Simulation summary

r²SCAN+rVV10 gives Zr₂NiGeSi [C2/m] a calculated band gap Eg of 0.0 eV.
PBEsol gives Si₂CGe [Pmc2₁] (-1.5% isotropic strain within the (100) plane) a V/N of 15 Å³/atom.
PET-OMat-S (machine-learned potential) gives RhNi₇ intermetallic [Fm3̄m] (-1.6% isotropic strain within the (001) plane) an energy difference ΔE with respect to the unstrained lattice of 4.955 meV per atom and an average in-plane stress (tensile positive) of -4.564 GPa.
OFR2 gives Cu₂Hf₃Si₄ (copper hafnium silicide) [C2/m] a density of electronic states g(E) within roughly 0.2 eV on either side of the Fermi level of 0.234 states/eV per atom.
SevenNet-0 (machine-learned potential) predicts that La₂PbTiO₆ (lanthanum lead titanium oxide) [R3] has a formation enthalpy of -2.9 eV atom⁻¹.
In experiments on MnB2 (P6/mmm), the saturation moment per atom is 0.0833 μB (AlB2 type, bulk magnetic measurements). AM05 predicts that AlB2-type manganese diboride has a magnetic moment of 0.0 μB per atom.
PET-OMAD-S (machine-learned potential) gives ordered NaIn₀.₅Ga₀.₅Te₂ [I4̄2m] a V/N of 36 Å³/atom.
PBE0 gives Ga4Al4P5As3 [Pmm2] (at 2 GPa) a calculated Eg^dir of 2.798 eV and a median photon energy hν for optical transitions of 5.980 eV.
AM05 predicts that Sc4Pd3In [R-3m] has a density of electronic states g(E) within roughly 0.2 eV on either side of the Fermi level of 0.669 states/eV per atom.
r2SCAN predicts that Ti₂FeF₉ (titanium iron fluoride) [P3̄m1] (remark: doubtful) has a V/N of 15 Å³/atom.
SevenNet-l3i5 (machine-learned potential) gives GdAgO2 [R-3m] a V/N of 18 Å³/atom.
PET-OMAD-S (machine-learned potential) gives In₂MoO₆ (indium molybdenum oxide) [I4̄2m] a lowest ω_opt(Γ) (< 0 if imaginary) of 75.03 cm^-1.
HSE12s gives NbRu5CoAl5 [I-4m2] (at 12 GPa) a calculated band gap Eg of 0.0 eV.
LAK gives SnSSe [P6₃mc] (remark: doubtful: it includes the strain energy of another functional's geometry) a formation enthalpy of -0.4 eV atom⁻¹.
r2SCAN predicts that Lu₄P₃Bi [Pm3̄m] has a V/N of 23 Å³/atom.
r2SCAN predicts that PdPt₂Al intermetallic [P4/mmm] has a Debye temperature ΘD from the average sound velocity of 325.5 K.
HSE06 predicts that CuTeBiSe [R3m] has a mass per unit volume of 6.425 g/cm³ and a ⟨dNN⟩ of 2.644 angstrom.
MACE-MPA-0 (machine-learned potential) predicts that Co₂NiAgAl₄ intermetallic [Pmm2] has a GH of 52.98 GPa, an isotropic Young's modulus in the Voigt–Reuss–Hill (VRH) scheme of 142.8 GPa, a Voigt-Reuss-Hill Poisson ratio ν_VRH of 0.348, a longitudinal wave speed cL in a polycrystal of 5.980 km/s, a polycrystalline transverse sound velocity of 2.891 km/s and a Debye temperature ΘD from the average sound velocity of 413.0 K.
In experiments on unstrained BaMg2Si2O7 (C2/c), the volume is 13.19 Å³/atom (diffraction). r2SCAN gives BaMg₂Si₂O₇ [C2/c] (+1.5% isotropic strain within the (001) plane) a V/N of 13 Å³/atom.
PBEsol gives Fr₂PdH₄ (francium palladium hydride) [I4/mmm] a me* of 0.55 mₑ.
PBEsol gives ordered Hf₀.₅Zr₀.₅Mo₂O₈ [C2] (at 20 gigapascals) a V/N of 11 Å³/atom.
LDA+SOC gives pyrite-type iridium disulfide a density of electronic states g(E) within roughly 0.4 eV on either side of the Fermi level of 0.680 states/eV per atom.
HSE06 predicts that MnCr₂SnSe₆ (manganese chromium tin selenide) [R3] has a largest local magnetic moment (spin contribution) of 4.517 Bohr magnetons.
SOGGA11 predicts that BeHgGe₂As₄ [P1] has a calculated band gap Eg of 0.0 eV.